ZrTiCoPd (space group P4mm), (110)-oriented surface, thickness t = 4.2 Å by HSE06 => calculated band gap 0.00 eV
IrBiS (space group Pca2_1) by r²SCAN+rVV10+SOC => calculated band gap 0.75 eV
Cu2GeS2Te (space group Imm2) by HSEsol => calculated band gap 0.98 eV
HfZr4C4 (space group I4/m), (100)-oriented surface, thickness t = 11.1 Å by PBEsol => calculated band gap 0.00 eV
Sr2GaNbO6 (space group I4/m), (100)-oriented surface, thickness t = 8.3 Å by r2SCAN => calculated band gap 3.25 eV [experiment: bulk Sr2GaNbO6 (I4/m): band gap 3.8 eV (powder, diffuse reflectance)]
SrMg2PtGa (space group I4mm), (100)-oriented surface, thickness t = 4.4 Å by PBEsol => calculated band gap 0.00 eV
SrLaAg2Ge2 (space group P-3m1), (11-20)-oriented surface, thickness t = 6.8 Å by r²SCAN+SOC => calculated band gap 0.00 eV
NiPt (space group P2/m) by r2SCAN => calculated band gap 0.00 eV [experiment: Pt0.5Ni0.5 (alloy, disordered fcc, Fm-3m): band gap 0 eV (a metal, no gap)]
Cu3NiAl6 (space group Amm2) by r2SCAN => calculated band gap 0.00 eV
ScCrW4 (space group Cm) by HSE06 => calculated band gap 0.00 eV
Ba3Sr3Ca (space group P6_3/m), (0001)-oriented surface, thickness t = 13.7 Å by r²SCAN+SOC => calculated band gap 0.00 eV
K2CuIrH6 (space group P-3m1) by HSE06 => calculated band gap 3.24 eV